Calculated properties

Sn [Imma] by PET-MAD-S 1.6 (machine-learned potential) -> cell volume per atom 27.5 Å³/atom; vs experimental value: Sn (I41/amd): volume 27.06 Å³/atom (298 K, diffraction)
HgMg3S3Se [P3m1] by PBEsol -> cell volume per atom 24.1 Å³/atom
yttrium indium aluminum nitride (Y3In2Al3N8) [Cm], -2.4% (001) biaxial strain by PBEsol -> cell volume per atom 11.4 Å³/atom
HfSiN2O [P21] by MACE-MPA-0 (machine-learned potential) -> cell volume per atom 15.6 Å³/atom
scandium aluminum indium nitride (ScAlIn2N4) [P2/m], +2% (001) biaxial strain by PBE -> cell volume per atom 11.9 Å³/atom
VMo4Si10 [I4/mmm] by PBEsol -> cell volume per atom 13.1 Å³/atom
In2GaAlN4 [P-4m2] by SCAN -> cell volume per atom 13.0 Å³/atom
β-tin Si [I41/amd] by PBEsol -> cell volume per atom 15.0 Å³/atom; vs experimental value: Si (Fd-3m): volume 20.02 Å³/atom (298 K, diffraction)